Calculated properties

Compound & Symmetry & System & Theory & Remark & Volume [Å³ per atom] & observed \\
\hline
normal spinel magnesium gallate & - & - & MACE-MPA-0 (machine-learned potential) & - & 11 & - \\
trigonal GeBi2Sb2Te7 & P-3m1, #164 & (0001) biaxial strain, ε = -0.5% & rev-vdW-DF2 & - & 32 & - \\
tetragonal Fe6PtNi & P4/mmm, #123 & - & MACE-MPA-0 (machine-learned potential) & - & 12 & - \\
rhombohedral Mg2Zn5O7 & R3m, #160 & pressure: 8 GPa & PBEsol & - & 11 & - \\
K2ZrMoSe6 & P4/mmm & at 6 GPa & PBE & - & 25 & - \\
orthorhombic NbW2Mo3 & Cmm2, #35 & - & PBE & - & 16 & - \\
ScInGa2O6 & R3 & at 3 GPa & MACE-MPA-0 (machine-learned potential) & - & 11 & - \\
tetragonal scandium tantalate & P-4m2, #115 & - & LDA & - & 10 & - \\
cubic Sn3PbTe4 & Pm-3m, #221 & - & PET-OMat-S (machine-learned potential) & - & 34 & - \\
cubic aluminum chloride & Pm-3m, #221 & - & PBE & - & 26 & AlCl3 (C2/m): volume 22.09 Å³/atom (diffraction) \\
tetragonal Ba3VO5 & I4/mcm, #140 & - & LDA & doubtful & 16 & - \\
orthorhombic silver indium sulfide & Pmn21, #31 & - & r2SCAN & - & 25 & AgInS2 (R-3m): volume 19.76 Å³/atom (diffraction) \\
SbSn2 & P2 & - & PET-MAD-S 1.6 (machine-learned potential) & - & 28 & - \\
monoclinic W2MoReS8 & Cm, #8 & (100) biaxial strain, ε = -1% & PBE+D3(BJ) & - & 17 & - \\
orthorhombic MoAg & Cmmm, #65 & (100) biaxial strain, ε = -0.8% & r2SCAN & - & 16 & - \\
Ag3Cu3Sn2 & Pmm2 & - & LDA & - & 16 & - \\